Computed values

chalcopyrite magnesium silicon diphosphide in I-42d, neutral Si on the P site, periodic cell with 32 atoms | HSE06@PBE | computed gap between filled and empty levels 1.035 eV | net spin moment of the cell 1 μB | largest spin moment on one atom 0.191 μB
CsRb3H4 in Pm-3m | SevenNet-0+D3(BJ) (machine-learned potential) | shear modulus (Hill average) 6.87 GPa | Young's modulus (Hill average) 17.82 GPa | highest zone-centre vibration of the computed cell 492.0 cm⁻¹ | energy of mixing from CsH and RbH in the Fm-3m structure 4.337 meV/atom
Mo4SSeTe6 in Pm, In substituting for Mo (site 1 of 4), 1 in 8 | rev-vdW-DF2 | lattice constant a 5.963 Å | lattice constant b 3.451 Å | lattice constant c 14.31 Å | mean distance from the doped site to its 6 nearest neighbours 2.977 Å | change in volume per atom 3.775 %
rock-salt PbSe in Fm-3m, Cl substituting for Se, 1 in 16 | WC | computed gap between filled and empty levels 0.000 eV
trisilicon tetranitride, (0001) slab, ~7 Å thick, outermost N replaced by Sb | DFT (PBEsol) | ionization energy 5.24 eV
Co3Ni in P4/mmm | DFT (PBEsol) | longitudinal speed of sound in a polycrystal 6.408 km/s | transverse speed of sound in a polycrystal 3.445 km/s | elastic Debye temperature 525.4 K
WMoSe3Te in P3m1, neutral Se vacancy defect (site 2 of 3), 24-atom host supercell, chemical potentials taken from the elemental phases | DFT-LDA (remark: doubtful: it includes the strain energy of another functional's geometry) | formation energy 3.76 eV
VNbSe4 in P-6m2, Ge dopant on a Nb site, 1 of 4 replaced | DFT (PBE) | density of states within about 0.4 eV of the Fermi level 0.552 states/eV per atom | spin polarisation near the Fermi level -13.06 % | net spin moment of the cell 3.549 μB | largest spin moment on one atom 1.164 μB
Ga5P2As2Sb in Imm2, (100) surface, 4.0 Å film | DFT (PBE) | ionization energy 4.66 eV
PdNiGe2 in P21/m, (010) surface, 5.2 Å film | vdW-DF (remark: doubtful: it includes the strain energy of another functional's geometry) | surface energy 1.14 J/m2
ZrTiC in R3m | DFT (PBEsol) | formation energy -0.67 eV/atom
rutile WO2 in P42/mnm, (110) surface, 3.5 Å film | DFT (r2SCAN) | work function 5.74 eV; vs experimental value: WO2 (P21/c): work function = 4.95 eV
rhombohedral graphite (C) in R-3m | DFT (PBE) (remark: doubtful: the gap is so narrow that the bands may be crossed or inverted) | computed smallest direct gap 0.027 eV; vs experimental value: C (Fd-3m): smallest direct gap = 7.3 eV (ultraviolet reflectance with Kramers-Kronig analysis)
geikielite (magnesium titanium trioxide) | LDA+U | computed band gap 3.91 eV; vs experimental value: band gap = 3.7 eV (298 K)
NaGaTe2 (101) surface in I4/mcm, 7.8 Å thick film | PET-OMat-S (machine-learned potential) | surface energy 0.29 J/m2
HfNbCN in P4/mmm, P substituting for C, 25% P | revPBE | density of states within about 0.4 eV of the Fermi level 0.286 states/eV per atom